First-principles data

[PET-OMat-S (machine-learned potential)] MnFe2PdNi8 (space group P4mm): incompressibility = 143 GPa
[DFT-PBEsol] TiCo₂Al₂ intermetallic (space group I4mm, no. 107), ε_[100] = -1%, uniaxial: near-Fermi-level density of states (DOS, window half-width ≈ 0.2 eV) = 0.713 states/eV per atom, E(ε) − E(0) = 0.812 meV atom⁻¹, axial stress under uniaxial loading (tensile positive) = -2.010 GPa
[WC] yttrium gold oxide Y₂AuO₄ (space group I4/mmm, no. 139): incompressibility = 150 GPa
[PET-MAD-S 1.6 (machine-learned potential)] Zr₃Ge₃N₈ (space group R3, no. 146): mean atomic volume = 12.6 Å^3/atom
[DFT-r2SCAN] SiGe₇ (space group Pmm2, no. 25): frequency of the lowest Γ-point optical mode (negative values denote imaginary frequencies) = 80.51 cm^-1
[DFT-PBEsol] Ca2ZnO2Cl2 (space group I4/mmm): hole effective mass (harmonic mean over directions) = 0.704 mₑ
[PET-MAD-S 1.6 (machine-learned potential)] tantalum niobium carbide TaNb₂C₃ (space group Cm, no. 8) (remark: without LO-TO splitting): highest optical phonon frequency at Γ = 572 cm^-1
[PET-OMat-S (machine-learned potential)] gallium aluminum arsenide Ga₂AlAs₃ (space group Imm2, no. 44): incompressibility = 62 GPa
[DFT-PBEsol] sodium gold telluride NaAuTe (space group P6₃/mmc, no. 194): calculated density = 7.361 g/cc, average nearest-neighbor distance = 2.924 Å, cell parameter a = 4.649 Å, c = 8.378 Å, average distance from the Na site to its 6 nearest neighbors = 3.405 Å; vs measured: a = 4.567, c = 8.483 Å (diffraction)
[DFT-PBE] CrAlO₂Cl₂ (space group Pmm2, no. 25), ε_[010] = +3%, uniaxial: net magnetization = 0.50 μ_B/atom
[r²SCAN+rVV10] hafnium tin sulfide HfSnS₄ (space group P3̄m1, no. 164): elastic constant C33 = 33.34 GPa, elastic constant C44 = 9.75 GPa, VRH Poisson's ratio = 0.228
[PET-MAD-S 1.6 (machine-learned potential)] magnesium zinc oxide MgZnO₂ (space group P4̄m2, no. 115), biaxially strained by -0.5% in the (001) plane: frequency of the lowest Γ-point optical mode (negative values denote imaginary frequencies) = 185.8 cm^-1
[DFT-PBEsol] marcasite-type OsP₂, ε_[100] = +1%, uniaxial (remark: doubtful): static k value = 30.2
[DFT-PBEsol] Ti₆AlSiC₄ (space group P6̄m2, no. 187), biaxially strained by +3% in the (0001) plane (remark: doubtful: the average over energy may be far from the value at the Fermi level itself, and can even change the other way): near-Fermi-level density of states (DOS, window half-width ≈ 0.4 eV) = 0.321 states/eV per atom
[DFT-r2SCAN] Ba4Hf3ZrS12 (space group P-1), -2% uniaxial strain along [001] (remark: doubtful): hole effective mass (harmonic mean over directions) = 0.421 mₑ
[MACE-MPA-0 (machine-learned potential)] AlNO4 (space group P3221): Debye temperature from elastic constants = 599.9 K
[DFT-PBE] zirconium niobium fluoride ZrNbF₆ (space group Fm3̄m, no. 225), biaxially strained by +0.5% in the (111) plane: near-Fermi-level density of states (DOS, window half-width ≈ 0.2 eV) = 1.089 states/eV per atom, E(ε) − E(0) = 0.031 meV atom⁻¹, avg. in-plane stress (+ = tension) = 0.109 GPa
[DFT-PBE] CoAuAs₂S₂ (space group P2₁, no. 4), biaxially strained by +3% in the (010) plane: near-Fermi-level density of states (DOS, window half-width ≈ 0.4 eV) = 0.551 states/eV per atom, E(ε) − E(0) = 16.59 meV atom⁻¹, avg. in-plane stress (+ = tension) = 4.857 GPa
[MACE-MPA-0 (machine-learned potential)] cadmium zinc sulfide CdZnS₂ (space group Ima2, no. 46): energy relative to the ordered P4̄m2 structure = 7.838 meV atom⁻¹
[rev-vdW-DF2] Hf₂Si₂SeS (space group P4mm, no. 99): E_form = -1.14 eV per atom
[DFT-PBE] yttrium aluminum germanide YAlGe (space group I4₁md, no. 109), fixed LaAlGe cell: average nearest-neighbor distance = 2.755 Å, average distance from the Y site to its 12 nearest neighbors = 3.320 Å
[DFT-PBEsol] BaTiO3 (space group Amm2), +2% biaxial strain in the (010) plane, other dimensions held (remark: without LO-TO splitting): highest optical phonon frequency at Γ = 542 cm^-1; vs measured: unstrained BaTiO3 (Amm2): highest zone-centre phonon = 532 cm⁻¹ (Raman scattering)
[DFT-PBEsol] CaPbCrNbO6 (space group F-43m): highest spin magnetic moment among all atomic sites = 2.499 μB
[DFT-PBE] Ti₃CN₂ (space group Immm, no. 71), biaxially strained by -0.8% in the (001) plane: longest Ti bond length in the first coordination shell = 2.158 Å, strain along the (001) plane normal = 0.439 %